Simulation summary

Ga5InAs2Sb4 in P3m1 by LAK (remark: doubtful: it includes the strain energy of another functional's geometry) -> enthalpy of formation -0.32 eV/atom
β-K2CO3 in C2/c by PBE -> V/N 16.4 Å³ per atom; vs expt.: K2CO3 (P21/c): volume 15.66 Å³/atom (diffraction)
Ni4ZrHfCo4 in Cmmm, lattice fixed to that of Co4HfZrSi4 by PBE -> magnetic moment 0.64 μB/atom
tausonite (TiSrO3), under biaxial strain of +2% in the (110) plane by PBE -> softest optical mode frequency at q = 0 (negative if unstable) -219.4 cm-1, mean high-frequency relative permittivity 6.413, mean long-wavelength refractive index 2.532; vs expt.: unstrained TiSrO3 (Pm-3m): electronic permittivity 6.1 (from refractive index squared), refractive index 2.417 (at 580 nm)
KLaNbRuO6 in F-43m by MACE-MPA-0 (machine-learned potential) -> enthalpy of formation -2.38 eV/atom
Ga3Fe14Tb2C2 in C2/m by PBE -> enthalpy of formation -0.14 eV/atom
Na in Im-3m by optB88-vdW -> density of states within about 0.2 eV of the Fermi energy 0.447 states/eV per atom, mean carrier speed at the Fermi energy 10.99 10⁵ m/s
Mg4Cd3O7 in Imm2 by LDA -> V/N 13.3 Å³ per atom
GaInY2S6 in P-6m2, at 3 GPa by HSE06@PBE -> calculated lowest direct band-gap energy E_dir 1.401 eV
SrSn3O4, sheet by HSE06@PBE -> calculated bandgap energy 2.69 eV
CrPSe4, two-dimensional structure, under an in-plane biaxial strain of +6% by PBEsol -> magnetic moment 0.50 μB/atom
MoW2O9 in P-3m1 by MS2 (remark: doubtful: it includes the strain energy of another functional's geometry) -> enthalpy of formation -1.95 eV/atom
VC in P-6m2 by PBEsol -> density of states within about 0.2 eV of the Fermi energy 0.880 states/eV per atom, mean carrier speed at the Fermi energy 2.580 10⁵ m/s, spin polarisation near the Fermi level -10.78 %, maximum local spin moment 0.474 Bohr magnetons
ScAlN2 in R3m, +1.5% biaxial strain in the (10-10) plane by GW (G₀W₀@PBE) -> calculated bandgap energy 4.03 eV
ZnSnO2 in P2_1/m by HSE06@PBE -> calculated lowest direct band-gap energy E_dir 2.228 eV
hcp Ir, at 15 GPa by PBEsol -> softest optical mode frequency at q = 0 (negative if unstable) 140.5 cm-1